DFT results

* CrSCl (F-43m): r2SCAN+rVV10 theoretical VBM–CBM gap 1.68 eV
* Ca(HSeO$_{3}$)$_{2}$·H$_{2}$O (P$\bar{1}$): HSE theoretical VBM–CBM gap 5.81 eV
* BaPd3HgS2 (R-3m): GGA-PBE theoretical VBM–CBM gap 0.00 eV
* BaZnO$_{2}$ (P3$_{1}$21): HSE theoretical VBM–CBM gap 3.94 eV
* CaZnPCl (P6$_{3}$mc): HSE theoretical VBM–CBM gap 2.49 eV
* MgMoTe2Cl2 (P3m1): HSE06 with spin-orbit coupling theoretical VBM–CBM gap 1.22 eV
* TaFeSb (Pnma): HSE theoretical VBM–CBM gap 0.00 eV [measured: TaFeSb (F-43m): band gap = 0.53 eV (room-temperature FTIR reflectance)]
* KNa$_{2}$Au$_{3}$Sb$_{2}$ (R$\bar{3}$m): r²SCAN theoretical VBM–CBM gap 0.28 eV